According to r2SCAN+rVV10, Rb3Gd2ScO6 (C2/m) has an average volume per atom of 16.4 Å³ per atom. According to r2SCAN+U, elpasolite CrKCs2F6 has an average volume per atom of 18.2 Å³ per atom. When it is measured, the volume is 18.25 Å³/atom (diffraction). According to r2SCAN, In21Li17O40 (P1) has an average volume per atom of 11.3 Å³ per atom. According to r2SCAN+rVV10, RbPt2IrSe6 (C2/m) has a bulk elastic modulus of 30 GPa. According to PBEsol, SrGeN2 (I-42d) has a density of 5.52 g/cc and an energy relative to competing phases of 20 meV/atom. According to r2SCAN+U, Sc2Co3Si3O12 (Ia-3d) has an average volume per atom of 10.4 Å³ per atom. At the the study of a defect (r2SCAN, against HSE06's band edges) level, Be-site Li in BeHgSe2 (I-42d) shows a dopant E_form (mid-gap Fermi level) of 0.18 eV. At the r2SCAN level, a (100)-oriented surface of TaCsO3 (Pbcm) shows a surface energy of 0.35 J m⁻². According to r2SCAN, a (001)-oriented surface of SnNi6W (Pmmn) has a ΔE_H* (r2SCAN) of -0.64 eV, a ΔE_Cl* (r2SCAN) of -0.87 eV and a difference in adsorption energies (H minus Cl) at the r²SCAN level of 0.23 eV. According to r2SCAN+rVV10, Zn3AsTe2 (P-3m1) has an E_f of -0.29 eV atom⁻¹. According to r2SCAN, Ir2W (Cmcm) has an E_f of -0.31 eV atom⁻¹. According to r2SCAN+U, TiCdO3 (Pnma) has a calculated lowest direct bandgap of 2.76 eV. In experiments on it, the band gap is 2.8 eV (powder, diffuse reflectance).